Calculated properties

With r²SCAN+rVV10, we obtain for LaBi26MnSe18S3 (R3) (remark: the magnetic order is undecided) a net magnetization of 0.10 μ_B/atom.
Calculations on tetragonal ZrPt₂Sn₃ (P-4m2) with r²SCAN+rVV10 yield an elastic shear modulus of 44 GPa and an E of 118 GPa.
With HSE06, we obtain for cubic BaSr₃Ti₄O₁₂ (Im-3m) a calculated band-gap energy (incl. SOC) of 3.31 eV, a volumetric mass density of 5.42 g/cm^3 and a decomposition energy (negative if stable) of 6 meV per atom. In experiments on Ba0.25Sr0.75TiO3 (alloy, Pm-3m), the band gap is 3.4 eV (film, UV-vis spectrophotometry).
With r2SCAN, we obtain for Zn7BeTeSe7 (P3m1) a calculated band gap of 1.07 eV.